DFT results

| formula | symmetry | system | method | result | experiment |
|---|---|---|---|---|---|
| Cs3Ga2SiAsTe5 | #2 | - | HSE06 | calculated min. direct gap 1.77 eV | - |
| MgAl2Te4 | P-3m1 | - | r2SCAN | modulus of rigidity 13 GPa; elastic modulus (E) 32 GPa | - |
| Mg4In34CrSnN40 | Pm | - | r2SCAN | formation energy per atom -0.17 eV/atom | - |
| Pb2Rh2O7 pyrochlore | - | - | SCAN | ρ_calc 9.26 g/cm³ | - |
| CuSiTe | #164 | - | r²SCAN+rVV10 | cell volume per atom 23.0 Å^3/atom | - |
| ScSbSe3 | #160 | neutral scandium vacancy defect | r²SCAN+rVV10 | M_tot(with vacancy) − M_tot(pristine) 0.72 Bohr magnetons | - |
| CaZr2C2O | P4/nmm | - | r2SCAN | net spin moment 0.00 μ_B/atom | - |
| Li3B3Te2O12 | #230 | - | HSE06 | calculated min. direct gap 5.18 eV | - |
| La3BiMgO4 | I4mm | - | HSE06 with spin-orbit coupling | offset of the lowest direct bandgap above the fundamental bandgap (HSE06 hybrid functional with spin–orbit interaction) 0.02 eV; HSE06 band gap reduction due to spin-orbit coupling 0.53 eV | - |
| Cs2Na2SnSi11As8P4 | #6 | - | r2SCAN | ρ_calc 3.15 g/cm³; energy relative to competing phases 27 meV/atom; energy of cohesion 3.68 eV/atom | - |
| 1T-vanadium(IV) selenide(001) surface | #164 | - | r²SCAN+rVV10 | surface energy 0.20 J/m^2 | - |
| CoNi3 | #166 | - | r2SCAN | cell volume per atom 10.6 Å^3/atom | - |
| ZnS (zinc monosulfide) | #160 | - | G0W0 with spin-orbit coupling | calculated bandgap energy 3.72 eV | ZnS (sphalerite, F-43m): band gap 3.6 eV (at Γ) |
| BaRhPdInPb(112) surface | #129 | - | r2SCAN | surface energy 0.82 J/m^2 | - |
| zirconium nickel stannide half-Heusler | - | - | r2SCAN | calculated bandgap energy 0.61 eV | band gap 0.5 eV (half-Heusler, single crystal, angle-resolved photoemission spectroscopy) |
| K2BiPaO6 | #225 | - | r2SCAN | energy required to liberate one O2 molecule 1.41 eV per molecule; first-stage gravimetric O2 release capacity 2.6 % | - |